Calculated properties

[DFT-r2SCAN] AlRu2Nb in P4/mmm, no. 123: DOS within ~0.2 eV of EF = 0.291 states/eV per atom, average vF = 4.662 10⁵ m/s
[DFT (LDA)] Sc2MgS4 in Fd-3m, no. 227, +1.5% uniaxial strain along [001]: computed minimum direct band gap = 1.355 eV [experiment: unstrained Sc2MgS4 (Fd-3m): band gap 3.0 eV (powder, 300 K, optical)]
[DFT (LDA)] MoNbW6Ta2 in Amm2, no. 38: DOS within ~0.2 eV of EF = 0.437 states/eV per atom
[DFT-PBEsol] AlPtMn6 in Pm-3, no. 200: heat of formation = -0.05 eV/atom
[SevenNet-l3i5 (machine-learned potential)] NiPt5Ge3 in Amm2, no. 38, at 3 GPa: volume per atom = 15.0 Å^3/atom
[DFT-r2SCAN] Cd2HgS3 in Cc: computed band gap = 0.90 eV
[PBEsol+DMFT] Fe6Mn in C2/m, no. 12 (remark: not the ground state): maximum long-time d-shell magnetic moment in the paramagnetic phase = 0.630 μB, instantaneous d-shell moment (maximum over sites) = 2.136 μB, m*/m_band = 1.872
[MACE-MPA-0 (machine-learned potential)] Ga2ZnLa in Cmcm, no. 63: volume per atom = 21.0 Å^3/atom
[DFT-r2SCAN] Nb3Cr in Immm: volume per atom = 16.4 Å^3/atom
[DFT-PBEsol] HgPbBeSe3 in Cm, no. 8: hole effective mass (harmonic mean over directions) = 0.671 m_0
[DFT-r2SCAN] SnLi7 in P-1, no. 2: volume per atom = 19.0 Å^3/atom
[DFT-r2SCAN] ordered Cu2SiTe0.5Se2.5 in Cm, no. 8: heat of formation = -0.31 eV/atom
[rev-vdW-DF2] Sn3Se2Te in P-3m1, no. 164, started as P3m1: heat of formation = -0.41 eV/atom
[DFT-PBEsol] ordered In0.6Ga0.4Sb0.4As0.6 in Cm, no. 8: volume per atom = 28.3 Å^3/atom
[DFT-PBEsol] AlHfTi6 in P-6m2, no. 187: volume per atom = 17.1 Å^3/atom
[HSE06+D3(BJ)] Re3TiS4Se4 in P3m1, no. 156: heat of formation = -0.53 eV/atom
[PET-OMAD-S (machine-learned potential)] Nb6C5N in P-31m, no. 162: G_VRH = 149.1 GPa, polycrystalline Young's modulus (Hill) = 381.3 GPa, elastic tensor component C11 = 508.9 GPa, elastic tensor component C12 = 180.8 GPa, elastic tensor component C13 = 155.7 GPa, elastic tensor component C33 = 583.2 GPa
[rMS-RPBEl] Ti2SiMoC4 in C2/m: DOS within ~0.2 eV of EF = 0.296 states/eV per atom
[DFT-r2SCAN] ordered Cd0.75Hg0.25S0.25Se0.75 in P3m1, no. 156: bulk modulus B0 = 53 GPa
[PBEsol+DMFT] Co2MnCrZr2 in Cmcm, no. 63, -3% biaxial strain in the (100) plane: computed band gap = 0.00 eV
[r²SCAN+SOC] FeNi6Cu in P4/mmm: DOS within ~0.2 eV of EF = 0.754 states/eV per atom, largest local magnetic moment (spin contribution) = 3.075 μB, maximum absolute local orbital moment = 0.050 μB
[DFT-r2SCAN] Nb7Mo in P4/mmm, +0.75% biaxial strain in the (110) plane: relative change in the (110) interplanar spacing = -1.047 %
[DFT-PBEsol] Ga2Li2MgSr in P-3m1, no. 164: volume per atom = 22.0 Å^3/atom
[DFT-HSE06] In4NAs2Sb in P-4m2: computed band gap = 0.00 eV
[DD-PBE0] H8N2ClF in F-43m, no. 216: computed minimum direct band gap = 9.136 eV
[MACE-MPA-0 (machine-learned potential)] CdGaCuPt in F-43m, no. 216: heat of formation = -0.20 eV/atom
[MACE-MPA-0 (machine-learned potential)] CuIr3 in I4/mmm, no. 139: volume per atom = 13.8 Å^3/atom
[r²SCAN+D3(BJ)] CBrN in P4/nmm: heat of formation = 0.39 eV/atom [experiment: CBrN (Pmmn): formation enthalpy 33.58 kcal/mol (298 K)]
[DFT-HSE06] Hf2V2O7 in C2/m, no. 12: magnetic moment = 0.36 μ_B/atom
[SCAN] PbSn2S3 in P-3m1 (remark: doubtful: it includes the strain energy of another functional's geometry): heat of formation = -0.46 eV/atom
[DFT-r2SCAN] AgCu2Al4 in R-3m: bulk modulus B0 = 90 GPa
[r²SCAN+rVV10] orthorhombic GeTe: volume per atom = 26.9 Å^3/atom [experiment: GeTe (Fm-3m): volume 27.27 Å³/atom (diffraction)]